Simulation summary

BiCu in No. 51, +2% (001) biaxial strain by vdW-DF3-opt2 (remark: doubtful) -> density of states within about 0.2 eV of the Fermi energy 0.357 states/eV per atom
Y3ScGeBiTe2 in No. 6 by DFT (LDA) -> density of states within about 0.2 eV of the Fermi energy 0.331 states/eV per atom
MoW2Se3Te3 in P3m1 by r2SCAN-L -> density of states within about 0.2 eV of the Fermi energy 0.372 states/eV per atom
BiSnIn2Au in No. 156, +3% (0001) biaxial strain by HSE12s -> density of states within about 0.2 eV of the Fermi energy 0.378 states/eV per atom
RuNdSr2O6 in No. 225 by SOGGA11 (remark: doubtful) -> density of states within about 0.2 eV of the Fermi energy 0.891 states/eV per atom, spin polarisation of the electronic states near the Fermi level 58.00 %, maximum site-projected spin moment 2.151 Bohr magnetons
fct PtCo, +3.38% shear deformation between [100] and [001] by DFT (LDA) -> density of states within about 0.2 eV of the Fermi energy 1.196 states/eV per atom, avg. Fermi velocity v_F 3.765 10⁵ m/s, spin polarisation of the electronic states near the Fermi level -50.09 %, maximum site-projected spin moment 1.665 Bohr magnetons, strain energy E_s 7.295 meV/atom, shear stress 5.400 GPa; vs experiment: PtCo (P4/mmm): ordered moment 1.7 μB (for Co, on a powder)
Pd2Ag2SbAs in No. 99 by HISS -> density of states within about 0.2 eV of the Fermi energy 0.333 states/eV per atom
V4Al3 in I4/mmm by WC -> density of states within about 0.2 eV of the Fermi energy 0.618 states/eV per atom
V5AuC2 in Immm by BEEF-vdW -> density of states within about 0.2 eV of the Fermi energy 0.726 states/eV per atom
TiTa in Pmmn, on the lattice of TiMo by HISS+SOC -> density of states within about 0.2 eV of the Fermi energy 0.773 states/eV per atom
Y3LuTe2SeS in Pm by WC -> density of states within about 0.2 eV of the Fermi energy 0.350 states/eV per atom
AuSi4Sb2 in No. 12, -1% (001) biaxial strain by r2SCAN+SOC -> density of states within about 0.2 eV of the Fermi energy 0.275 states/eV per atom